Calculations on CoAl6Ge2 [P-62m, hexagonal] (P-62m order with 42% unlike pairs) with r²SCAN yield an atomic volume of 16.3 Å³/atom. Calculations on Rb2TiClBr5 [I4mm] with GGA-PBEsol yield an atomic volume of 30.6 Å³/atom. With GGA-PBEsol, we obtain for VWRh10 [Imm2, orthorhombic] an atomic volume of 13.6 Å³/atom. Calculations on GeSi2O6 [C222] (-0.8% biaxial strain in the (001) plane) with PET-OMAD-S (machine-learned potential) yield an atomic volume of 14.6 Å³/atom. With PET-OMAD-S (machine-learned potential), we obtain for Ag4InGa [Cmcm, orthorhombic] (-0.5% biaxial strain in the (100) plane) an atomic volume of 17.4 Å³/atom. Calculations on BaSrIn2Al2Te8 [P422, tetragonal] with HSE yield an atomic volume of 36.7 Å³/atom. Calculations on CaCdPH [P63mc, hexagonal] with SevenNet-l3i5 (machine-learned potential) yield an atomic volume of 19.2 Å³/atom. Calculations on MnRhNi6 [Fmmm] with MACE-MPA-0 (machine-learned potential) yield an atomic volume of 11.7 Å³/atom. Calculations on HfZrS2 [Pmma] with SevenNet-l3i5 (machine-learned potential) yield an atomic volume of 17.5 Å³/atom. Calculations on Cu2TiSe2Te [Imm2] (-1.5% biaxial strain in the (001) plane) with r²SCAN yield an atomic volume of 23.2 Å³/atom. With GGA-PBEsol, we obtain for Sr2BO3Br [P321, trigonal] an atomic volume of 22.0 Å³/atom. Calculations on Lu6Bi2O [Fm-3m, cubic] with GGA-PBEsol yield an atomic volume of 23.0 Å³/atom. With HSE, we obtain for Li2MgSiS4 [I-4, tetragonal] (-2% biaxial strain in the (001) plane) an atomic volume of 19.9 Å³/atom. With EAM (force field), we obtain for Ti4Mo3 [Cm, monoclinic] (+2% biaxial strain in the (010) plane) an atomic volume of 17.0 Å³/atom. With MS0, we obtain for TaNbC2 [P-6m2, hexagonal] (at 5 GPa) an atomic volume of 10.9 Å³/atom. With TPSS, we obtain for KAu2P [I-42d, tetragonal] (-1.5% biaxial strain in the (001) plane) an atomic volume of 30.9 Å³/atom. With r2SCAN+rVV10, we obtain for Pb2As2S3Po2 [P-3m1, trigonal] an atomic volume of 26.6 Å³/atom. Calculations on Li4Ga4Se7Te [P3m1, trigonal] with r2SCAN+D3(BJ) yield an atomic volume of 22.1 Å³/atom. With r²SCAN, we obtain for Al2SbAsS6Se2 [P1] an atomic volume of 26.4 Å³/atom. Calculations on antiperovskite Ca3SnO [Pm-3m] with OFR2 yield an atomic volume of 21.9 Å³/atom. In the lab, it shows a volume of 22.59 Å³/atom (diffraction). Calculations on Nb3MoRu2 [P4/mmm, tetragonal] with revTPSS yield an atomic volume of 15.9 Å³/atom. With MS-B86bl, we obtain for IrCu [Pm-3m, cubic] an atomic volume of 12.7 Å³/atom. With DFT-LDA, we obtain for hcp Co [P63/mmc, hexagonal] (spins parallel) an atomic volume of 10.0 Å³/atom. Experiment gives Co (P63/mmc) a volume of 11.08 Å³/atom (diffraction). With r²SCAN, we obtain for MoCo3Si4 [R3, rhombohedral] (-3% biaxial strain in the (10-10) plane) an atomic volume of 11.4 Å³/atom. Calculations on VAg8 [I4/mmm] (no spin) with GGA-PBEsol yield an atomic volume of 16.3 Å³/atom. Calculations on Ca2In [Pnma] (+2% biaxial strain in the (001) plane) with optB88-vdW yield an atomic volume of 32.3 Å³/atom. Measurements on unstrained Ca2In (Pnma) find a volume of 32.53 Å³/atom (diffraction). With PET-OMAD-S+D3(BJ) (machine-learned potential), we obtain for CF4 phase II (at 1 GPa) an atomic volume of 12.3 Å³/atom. Experiment gives CF4 (C2/c) at ambient pressure a volume of 13.32 Å³/atom (diffraction). Calculations on Au2NiIn [I4/mmm, tetragonal] with MS1 yield an atomic volume of 16.0 Å³/atom. With BEEF-vdW, we obtain for RhCuSn3 [I4mm] an atomic volume of 21.1 Å³/atom. Calculations on Zr2InTe4 [P2/m, monoclinic] with MACE-MPA-0 (machine-learned potential) yield an atomic volume of 33.9 Å³/atom. With DFT-LDA, we obtain for InAlSe2 [P4/mmm] an atomic volume of 21.9 Å³/atom. Calculations on Co3PtNi2 [P2/m, monoclinic] (+0.75% uniaxial strain along [010]) with GGA-PBEsol yield an atomic volume of 11.4 Å³/atom.